| crystal | space group | case | expt. | method | remark | result |
|---|---|---|---|---|---|---|
| PbLa2I2 | R-3m, No. 166 | under biaxial strain of +1% in the (001) plane, other dimensions fixed | - | vdW-DF3-opt1 | - | conduction-band effective mass 0.35 m_0 |
| ordered Cd0.6Zn0.4S0.2Te0.8 | Cm, No. 8 | - | - | PET-OMAD-S (machine-learned potential) | - | Voigt–Reuss–Hill shear modulus 17.77 GPa; Young's modulus E in the Hill approximation 47.23 GPa; ν_H 0.329; polycrystalline longitudinal elastic wave velocity v_l 3.506 km/s; polycrystalline shear wave velocity 1.768 km/s; Debye temperature from elastic constants 191.0 K |
| CCl3F3Ge | C2/m, No. 12 | +1% axial strain in the [100] direction | - | HSE06+D3 | - | calculated direct gap E_g,dir 6.479 eV |
| Cu4Ti3 | I4/mmm, No. 139 | - | ordered moment = 0.17 μB (single crystal, for Ti, 5 K, single-crystal neutron diffraction) | MS-B86bl | - | DOS within ~0.2 eV of E_F 0.400 states/eV per atom; DOS spin polarization near E_F -6.25 %; maximum atom-resolved spin moment 0.368 μ_B |
| BaKAs | F-43m, No. 216 | - | - | DFT-HSE06 | - | ν_H 0.283; polycrystalline longitudinal elastic wave velocity v_l 3.373 km/s; polycrystalline shear wave velocity 1.856 km/s; Debye temperature from elastic constants 180.5 K |
| MnNiZn6 | I4/mmm | at 6 GPa | - | DFT-PBEsol | - | V/N 12.2 A^3/atom |
| NiBa3 | Cmmm, No. 65 | - | - | r2SCAN+rVV10 | - | formation energy per atom 0.10 eV atom⁻¹ |
| Pb2GeS3 | Amm2, No. 38 | in the Pb2SnS3 lattice | - | DFT-PBEsol | - | conduction-band effective mass 0.21 m_0 |
| Ca6SbP5 | P31m | - | - | DFT-HSE06 | - | formation energy per atom -1.11 eV atom⁻¹ |
| Ba2NiPtRu2Ge4 | P-4m2 | +0.75% biaxial strain in the (001) plane | - | DFT-r2SCAN | - | strain along the (001) plane normal -1.139 % |
| CdAg2STe | P3m1, No. 156 | - | - | BEEF-vdW | - | V/N 26.1 A^3/atom |
| SrPb4Se4S | Immm | -3% biaxial strain in the (100) plane, other dimensions held | - | DFT-HSE06 | - | average nearest-neighbor distance 2.978 Å; shortest Se–neighbor distance in the first coordination shell 2.979 Å; longest Se bond length in the first coordination shell 3.051 Å |
| Ga5IrU | P4/mmm, No. 123 | +1.5% strain along [100], no Poisson relaxation | - | PBEsol+SOC | - | DOS within ~0.2 eV of E_F 0.691 states/eV per atom |
| NiPdRb2H6 | P-3m1, No. 164 | - | - | DFT-PBEsol | - | V/N 14.8 A^3/atom |
| Ru2SiGe | P3m1 | - | - | optPBE-vdW | doubtful | DOS within ~0.4 eV of E_F 0.233 states/eV per atom |
| ordered Sc3As2Te0.5S0.5 | C2/m, No. 12 | +2% axial strain in the [001] direction | - | HSEsol | - | DOS within ~0.4 eV of E_F 0.287 states/eV per atom |
| ordered Hf0.5Ti0.5O2 | Pm, No. 6 | in the HfZrO4 lattice | - | DFT-r2SCAN | doubtful | directionally averaged hole effective mass (harmonic mean) 1.285 m_0 |
| Mo2PtTe3Se3 | R3, No. 146 | - | - | DFT (LDA) | - | DOS within ~0.2 eV of E_F 0.767 states/eV per atom |
| C20H12N4S4 | C2/c, No. 15 | P = 1 GPa | - | r2SCAN+D3(BJ) | - | wavenumber of the lowest-lying optical phonon at the Brillouin zone centre (negative if imaginary) 30.89 1/cm |
| hexagonal diamond elemental silicon | P63/mmc, No. 194 | shear strain of +1.5% between the [11-20] and [0001] directions | unstrained Si (Fd-3m): hole mass = 0.56 m_e (single value) | vdW-DF3-opt1 | - | directionally averaged hole effective mass (harmonic mean) 0.262 m_0; strain energy 0.674 meV per atom; τ 0.714 GPa |
| Ta2P | Pnma, No. 62 | - | - | DFT-r2SCAN | - | formation energy per atom -0.71 eV atom⁻¹ |
| ordered Ba0.25Sr0.25Ca0.5ZnGe | C2/m, No. 12 | - | - | PET-MAD-S 1.6 (machine-learned potential) | - | Voigt–Reuss–Hill shear modulus 38.09 GPa; Young's modulus E in the Hill approximation 91.83 GPa; ν_H 0.205; polycrystalline longitudinal elastic wave velocity v_l 4.535 km/s; polycrystalline shear wave velocity 2.761 km/s; Debye temperature from elastic constants 315.9 K |
| AlGa2N2P | P3m1, No. 156 | P = 10 GPa | - | M06-SX | - | calculated E_g 0.00 eV |
| C48H20Cl4 | P-1, No. 2 | - | - | HSE06+D3(BJ) | - | calculated E_g 2.65 eV |